Simulation summary

ZnInON in Pmc21 | r²SCAN | shear modulus: 45 GPa | Young's modulus: 122 GPa
tetragonal LiScO2 in I41/amd, No. 141 | r²SCAN | shear modulus: 87 GPa | Young's modulus: 214 GPa
orthorhombic Na2VO3 in Pnma, No. 62 | r²SCAN | shear modulus: 38 GPa | Young's modulus: 97 GPa
CsCl-type FeRh | r²SCAN | shear modulus: 87 GPa | Young's modulus: 229 GPa [lab value: Young's modulus = 170 GPa (measured Young's modulus)]
orthorhombic Bi2Se3 in Pnma, No. 62 | r2SCAN+rVV10 | shear modulus: 14 GPa | Young's modulus: 37 GPa [lab value: Bi2Se3 (R-3m): Young's modulus = 58.6 GPa (film, polycrystalline, (00l)-textured, nanoindentation)]
hexagonal Co3H in P63/mmc, No. 194 | r²SCAN | shear modulus: 117 GPa | Young's modulus: 299 GPa
tetragonal Li2VF6 in P42/mnm, No. 136 | r²SCAN | shear modulus: 34 GPa | Young's modulus: 85 GPa
hexagonal In2Bi in P63/mmc, No. 194 | LDA | shear modulus: 10 GPa | Young's modulus: 29 GPa
orthorhombic Zn2WO4 in Imm2, No. 44 | r²SCAN | shear modulus: 66 GPa | Young's modulus: 176 GPa
trigonal Ba2NiOsO6 in P-3m1, No. 164 | r²SCAN | shear modulus: 51 GPa | Young's modulus: 136 GPa
α-SnSe in Pnma, No. 62 | r2SCAN+rVV10 | shear modulus: 20 GPa | Young's modulus: 48 GPa [lab value: shear modulus = 9.7 GPa (ultrasonic pulse echo), Young's modulus = 26.4 GPa (ultrasonic pulse echo)]
tetragonal Pb4Se3S in P4/mmm, No. 123 | r2SCAN+rVV10 | shear modulus: 31 GPa | Young's modulus: 78 GPa